DFT results

alpha-tin in Fd-3m by DFT (PBE) (remark: without LO-TO splitting) → highest Γ-point phonon frequency 174 cm-1; vs experimental value: Sn (diamond cubic (alpha-Sn), Fd-3m): highest zone-centre phonon = 198 cm⁻¹ (film, 300 K, Raman spectroscopy)
trigonal InCuAu in P3m1 by MACE-MPA-0 (machine-learned potential) → volume per atom 18.1 Å^3/atom
ScInAlGaO6 in R3, -2.25% biaxial strain in the (0001) plane by vdW-DF → electron effective mass 0.37 mₑ
orthorhombic PbSi3C2Ge2 in Cmm2, -3% strain along the [001] axis, no transverse cell relaxation by r2SCAN+rVV10 → density of states N(E) averaged over approximately EF ± 0.2 eV 0.243 states/eV per atom
tetragonal AlGaScN3 in I4mm, -3% axial strain in the [110] direction by DFT (PBE) → cell parameter a 3.044 Å, unit-cell edge length c 12.88 Å, crystallographic density Dx 5.116 g cm⁻³, mean nearest-neighbour (NN) spacing 2.047 Å, shortest center-to-vertex distance in the Sc coordination polyhedron 2.114 Å, longest Sc bond length in the first coordination shell 2.242 Å
cubic PtCr3N in Pm-3m, under biaxial strain of +2.4% in the (111) plane by DFT (PBEsol) → density of states N(E) averaged over approximately EF ± 0.2 eV 1.353 states/eV per atom, spin polarization near the Fermi level 5.43 %, largest on-site spin moment 0.431 μ_B, strain energy 19.55 meV per atom, avg. in-plane stress (+ = tension) 11.61 GPa
orthorhombic Ta2LuScO8 in Imm2 by SevenNet-0 (machine-learned potential) (remark: without LO-TO splitting) → highest Γ-point phonon frequency 787 cm-1
h-boron nitride, [11-20], [1-100] shear strain component = +1.5% by HSE06@PBE → theoretical minimum direct band gap 4.835 eV; vs experimental value: BN (hexagonal layered, P63/mmc): smallest direct gap = 6.36 eV (film, 300 K, photocurrent excitation spectroscopy)
α-titanium in P6_3/mmc by PW91 (remark: without LO-TO splitting) → highest Γ-point phonon frequency 186 cm-1
wurtzite indium nitride in P6_3mc, (0001) biaxial strain, ε∥ = +3%, ε⊥ = 0 by GFN1-xTB (tight binding) → strain energy 15.90 meV per atom, avg. in-plane stress (+ = tension) 4.563 GPa
Na3Cu3P2 in Pmmm by DFT (PBEsol) → crystallographic density Dx 3.060 g cm⁻³, mean nearest-neighbour (NN) spacing 2.444 Å, cell parameter a 4.494 Å, cell parameter along the b axis 4.825 Å, unit-cell edge length c 8.048 Å, mean distance between the Cu site and its first-shell neighbors 2.579 Å
2H-indium arsenide, under biaxial strain of +0.5% in the (0001) plane by SevenNet-0 (machine-learned potential) → volume per atom 29.8 Å^3/atom; vs experimental value: unstrained InAs (F-43m): volume = 27.79 Å³/atom (diffraction)
tetragonal MgKP in P4/nmm, under biaxial strain of -1.5% in the (110) plane by DFT (PBEsol) → out-of-plane strain normal to (110) 0.652 %
Cd3Cr4O6F6 in I-43m by PBE+U → largest on-site spin moment 3.060 μ_B
2H-silicon carbide by DFT (PBE) → volume per atom 10.5 Å^3/atom; vs experimental value: volume = 10.34 Å³/atom (diffraction)
CaSeO4 in I41/a by r2SCAN meta-GGA → lowest q = 0 optical phonon frequency ν_opt (minus sign if imaginary) 149.5 cm-1